InAlPAs (space group No. 25), P = 2 GPa; PET-OMAD-S (machine-learned potential); volume: 23.4 Å³ per atom
MnTe (space group No. 119); DFT (PBE); volume: 30.5 Å³ per atom [expt.: MnTe (P63/mmc): volume 24.89 Å³/atom (diffraction)]